Calculated properties

At the DFT (PBE) level, Mo2RuCoSi2 in Pmmm (-2.4% biaxial strain in the (001) plane) shows a maximum distance from Si to its first-shell neighbors of 3.115 Å and an out-of-plane strain ε⊥ for the (001) orientation of 2.665 %. According to r2SCAN+rVV10, zirconium diselenide in P-3m1 has a V/N of 25.7 Å^3/atom. According to DFT (PBE), niobium pentoxide in Pbam (+1.5% equibiaxial strain in (001)) has a V/N of 18.5 Å^3/atom. In experiments on unstrained Nb2O5 (C2/c), the volume is 11.91 Å³/atom (diffraction). At the HSE06@PBE level, ordered Rb0.5Li0.5Ta0.5Nb0.5O3 in R3m shows a calculated minimum direct energy gap of 4.253 eV. At the DFT (PBE) level, a 2D sheet of TaSnS2Se2 (in-plane strain: +1.6%, biaxial) shows an electronic density of states near the Fermi level (within about 0.2 eV) of 0.396 states/eV per atom, a strain energy Es of 3.909 meV per atom and a mean in-plane stress (σxx + σyy)/2 (negative in compression) of 1.036 N/m. At the GFN1-xTB (tight binding) level, WMo2ReSe8 in Pmm2 (remark: doubtful: it relaxed to a cell whose proportions differ from the given one's by over 8%; without LO-TO splitting) shows a top zone-centre optical mode of 299 cm-1. According to HSE06@PBE, zircon-type hafnium silicate has a calculated electronic band gap of 7.28 eV. Experiment gives HfSiO4 (amorphous) a band gap of 6.0 eV. At the PET-OMat-S (machine-learned potential) level, CdZnSSe in R3m (+1% biaxial strain in the (0001) plane, other dimensions held) (remark: without LO-TO splitting) shows a top zone-centre optical mode of 255 cm-1. According to DFT (PBEsol), AuNiSe2 in Amm2 (under an applied pressure of 1.5 GPa) has an electronic density of states near the Fermi level (within about 0.4 eV) of 0.714 states/eV per atom. According to DFT (PBEsol), CdCoO2 in Pmc21 has a net magnetization of 0.77 μ_B/atom. At the PET-OMat-S (machine-learned potential) level, a 2D sheet of thorium tritelluride shows a lowest Γ-point phonon frequency excluding acoustic modes (imaginary reported as negative) of 25.10 cm-1. According to DFT (PBEsol), Cd4ZnHgSe2Te4 in P3m1 has a formation energy from the elements of -0.37 eV/atom. At the DFT (r2SCAN) level, TaNb2P3 in Immm shows a V/N of 16.3 Å^3/atom. At the PBE+D3(BJ) level, SnAl2 in P-3m1 shows an electronic density of states near the Fermi level (within about 0.2 eV) of 0.467 states/eV per atom and an average vF of 13.69 10⁵ m/s. According to DFT (LDA), ordered HfS1.75Se0.25 in P3m1 has a harmonic average of the effective mass of holes over crystal directions of 0.605 m_0. At the DFT (LDA) level, zinc oxide in P4/nmm (remark: doubtful: it relaxed to a cell whose proportions differ from the given one's by over 8%) shows a formation energy from the elements of -1.27 eV/atom. Measurements on ZnO (hexagonal, P63mc) find a formation enthalpy of -350.5 kJ/mol, or -1.816 eV/atom (298 K).